DFT results

Q: What does DFT (LDA) give for L12 Fe3Ge (-0.8% equibiaxial strain in (001))?
A: The magnetic moment is 1.55 μB/atom.
When unstrained Fe3Ge (cubic, Pm-3m) is measured, the saturation moment per atom is 1.65 μB.

Q: What does PBEsol+SOC give for orthorhombic PrFe2SiGe (Cmcm)?
A: The magnetic moment is 0.32 μB/atom.

Q: What does DFT (LDA) give for Co3GeAl2 (P4/mmm)?
A: The magnetic moment is 0.00 μB/atom.

Q: What does LAK give for orthorhombic TiAg (Pmma) (+2.4% biaxial (010) strain at constant perpendicular cell length)?
A: The magnetic moment is 0.70 μB/atom.

Task: estimate the DFT-r2SCAN result for cubic Pt7Ni (Fm-3m) (+1% equibiaxial strain in (001)) (remark: doubtful).
Answer: magnetic moment 0.43 μB/atom

Task: estimate the rVV10 result for VSe2 (P63mc).
Answer: magnetic moment 0.25 μB/atom

Q: What does TM give for tetragonal Fe2CuAl3 (P4/mmm)?
A: The magnetic moment is 0.03 μB/atom.

Task: estimate the DFT-r2SCAN result for tetragonal Ag2MnPbSe4 (I-42m).
Answer: magnetic moment 0.50 μB/atom

Q: What does DFT-r2SCAN give for cubic MnFeCoSi (F-43m)?
A: The magnetic moment is 1.00 μB/atom.
Experimentally, it has a saturation moment per atom of 0.925 μB (quaternary Heusler, Y-type (LiMgPdSn)).

Q: What does HSE12s give for cubic NbMnRuIr (F-43m)?
A: The magnetic moment is 1.24 μB/atom.

Task: estimate the r²SCAN+rVV10 result for monoclinic CoBa2I6 (C2/m).
Answer: magnetic moment 0.33 μB/atom

Task: estimate the r²SCAN+SOC result for L12 Fe3Ga (+1% equibiaxial strain in (001)).
Answer: magnetic moment 1.82 μB/atom

Task: estimate the DFT-HSE06 result for double perovskite LiLa2RuO6 (remark: not the ground state).
Answer: magnetic moment 0.30 μB/atom

Q: What does r²SCAN+D3(BJ) give for UNI (P4/nmm)?
A: The magnetic moment is 0.67 μB/atom.

Q: What does DFT-HSE06 give for LiRuP2O6 (R3) (remark: doubtful: it relaxed to a cell whose proportions differ from the given one's by over 8%)?
A: The magnetic moment is 0.10 μB/atom.

Task: estimate the DFT-r2SCAN result for tetragonal BaEu4Sc (P4/mmm).
Answer: magnetic moment 5.19 μB/atom

Task: estimate the PBEsol+SOC result for rhombohedral copper(II) metasilicate (R-3).
Answer: magnetic moment 0.20 μB/atom

Q: What does DFT-r2SCAN give for monoclinic VFe (C2/c) (remark: doubtful)?
A: The magnetic moment is 0.56 μB/atom.
Experimentally, VFe (CuZn type, Pm-3m) has a saturation moment per atom of 0.49 μB (0 K, ordered state).

Task: estimate the DFT-PBEsol result for tetragonal BaMnAs (P4/nmm) (fixed BaMnP cell).
Answer: magnetic moment 0.59 μB/atom

Q: What does DFT-PBEsol give for NaRhF6 (R-3)?
A: The magnetic moment is 0.25 μB/atom.

Q: What does DFT (LDA) give for tetragonal Mn2NiGe (P4/mmm)?
A: The magnetic moment is 1.38 μB/atom.

Q: What does DFT-PBEsol give for tetragonal Fe2Mn5CoAl4 (I4mm) (remark: doubtful)?
A: The magnetic moment is 0.82 μB/atom.

Q: What does mBEEF give for hexagonal MnCuGa (P6_3/mmc)?
A: The magnetic moment is 1.21 μB/atom.

Q: What does TPSSh give for rhombohedral KCe2FeO6 (R-3) (remark: doubtful: the run may have ended in a false, metastable or unconverged electronic or spin state)?
A: The magnetic moment is 0.10 μB/atom.